InGa<sub>2</sub>As<sub>3</sub> (space group Imm2, No. 44), (010)-oriented surface, film thickness 12.5 Å by SCAN -> electron affinity (EA) 4.11 eV
Sc<sub>4</sub>FeCo<sub>3</sub>Rh<sub>4</sub> (space group P2/m, No. 10) by PET-OMat-S (machine-learned potential) -> G<sub>VRH</sub> 53.29 GPa, Young's modulus (Voigt–Reuss–Hill average) 140.8 GPa, highest phonon frequency at q = 0 for the cell used in the calculation 307.7 cm^-1, energy relative to the composition-weighted average of ScFeRh and ScCoRh in their Imma forms -4.851 meV atom⁻¹, Hill-averaged Poisson ratio 0.321, polycrystalline longitudinal sound velocity 5.198 km/s
KSrCO<sub>3</sub>F (space group P-6m2, No. 187), (11-20)-oriented surface, film thickness 13.1 Å by r2SCAN+D3(BJ)-ATM -> electron affinity (EA) 1.46 eV
β-silicon nitride, C replacing N (site 2 of 2), 1 out of 16 by PBE -> M<sub>tot</sub> per cell 0.999 Bohr magnetons, largest local magnetic moment (spin contribution) 0.359 Bohr magnetons
SnGeBi<sub>4</sub>Se<sub>8</sub>, 2D form by r2SCAN (remark: doubtful) -> ionization energy 5.74 eV
ceria (cerium dioxide) (space group Fm-3m, No. 225), (111)-oriented surface, film thickness 9.5 Å by HSEsol -> ionization energy 7.27 eV [experimental value: CeO2 (Fm-3m): ionisation energy 7.55 eV (film, (111) face, photoelectron spectroscopy)]
orthorhombic PtSi (space group Pnma), (010) surface, 3.6 Å film by optB88-vdW -> electron work function 5.25 eV [experimental value: PtSi (Pnma): work function 4.97 eV]
CuZnAl<sub>4</sub> (space group I422, No. 97) by PET-MAD-S 1.6 (machine-learned potential) -> elastic tensor component C<sub>44</sub> 32.75 GPa
FeNi<sub>3</sub>B<sub>2</sub> (space group Fmm2, No. 42), (110)-oriented surface, film thickness 5.4 Å by PBEsol (remark: not the ground state) -> mean nearest-neighbour distance 2.017 Å, slab thickness d between the centres of the outermost atoms 4.547 Å, shortest interatomic contact 1.952 Å
2H-silicon carbide (space group P6<sub>3</sub>mc, No. 186), (10-10)-oriented surface, 5.4 Å slab, dangling bonds saturated with H by HSE06@PBE -> calculated direct gap E<sub>g</sub>,dir 4.551 eV [experimental value: bulk SiC (cubic, F-43m): smallest direct gap 6.0 eV (300 K)]
Ga<sub>3</sub>As<sub>2</sub>Sb (space group Imm2, No. 44), (100)-oriented surface, film thickness 6.2 Å by PBE -> calculated band gap E<sub>g</sub> 0.15 eV
Nb<sub>2</sub>Se<sub>3</sub>S, 2D form by PBE (remark: doubtful: it includes the strain energy of another functional's geometry) -> mixing energy relative to isostructural NbS<sub>2</sub> and NbSe<sub>2</sub> sheets -4.904 meV atom⁻¹
PdNi<sub>3</sub>Si<sub>4</sub> (space group P2<sub>1</sub>/m, No. 11), (010)-oriented surface, film thickness 5.1 Å by PBE -> specific surface energy 1.59 J m⁻²
B2 CoFe (space group Pm-3m, No. 221), (110)-oriented surface, film thickness 8.0 Å by PBE -> density of states within about 0.2 eV of the Fermi energy 0.617 states/eV per atom, spin polarisation near the Fermi level -57.73 %, largest local magnetic moment (spin contribution) 2.894 Bohr magnetons
SrSnS<sub>3</sub> (space group Pnma, No. 62), neutral antisite Sn on the S sublattice (next to 1 Sn), pure-element reservoirs, 40-atom supercell by PBE (remark: doubtful: it includes the strain energy of another functional's geometry) -> formation energy E<sub>f</sub> 3.21 eV
RuCo<sub>5</sub>Ni (space group Cm, No. 8), (010)-oriented surface, film thickness 5.1 Å by PBE -> mean nearest-neighbour distance 2.392 Å, slab thickness d between the centres of the outermost atoms 3.635 Å, shortest interatomic contact 2.364 Å
K<sub>3</sub>Ta<sub>2</sub>NbO<sub>9</sub> (space group P4/mmm, No. 123), neutral antisite Nb on the Ta sublattice, supercell of 30 atoms by LDA -> calculated maximum gap around the Fermi energy 1.545 eV, calculated ε(lowest unoccupied) − ε(highest occupied) 1.545 eV
MoAu (space group R-3m, No. 166) by PBE -> density of states within about 0.4 eV of the Fermi energy 1.428 states/eV per atom, unscreened plasma energy averaged over polarisation directions 6.342 eV, bare in-plane plasma frequency ω<sub>p</sub>,ab 6.332 eV, Drude plasma energy ħω_p along the c axis 6.360 eV, direction-averaged ρλ 5.100 10⁻¹⁶ Ω m², ρ<sub>0λ</sub> within the basal plane 5.131 10⁻¹⁶ Ω m²
MoRu3 (space group Fm-3m) by LDA (remark: doubtful: it includes the strain energy of another functional's geometry) -> mixing enthalpy (reference states: Mo and Ru, both in space group Im-3m) -25.90 meV atom⁻¹
GeSi<sub>6</sub>C<sub>6</sub>Sn (space group Cm, No. 8), neutral Si vacancy (site 3 of 6), pure-element reservoirs, 42-atom supercell by PBE -> formation energy E<sub>f</sub> 5.96 eV
InGa<sub>3</sub>As<sub>2</sub>Sb<sub>2</sub> (space group Pm, No. 6) by PBE -> density of states within about 0.4 eV of the Fermi energy 0.097 states/eV per atom
LiSr<sub>2</sub>Ge<sub>3</sub> (space group Pnnm, No. 58), (010)-oriented surface, film thickness 5.9 Å by PBEsol -> specific surface energy 0.44 J m⁻²
GaAlO<sub>3</sub> (space group R-3, No. 148), (11-20)-oriented surface, film thickness 4.9 Å by HSE06@PBE -> ionization energy 8.11 eV
Ge<sub>2</sub>Sc<sub>2</sub>Te<sub>5</sub> (space group P-3m1, No. 164), Mg replacing Sc, 1 out of 8 by MACE-MPA-0 (machine-learned potential) (remark: doubtful: it includes the strain energy of another functional's geometry) -> ΔE<sub>sub</sub> 1.41 eV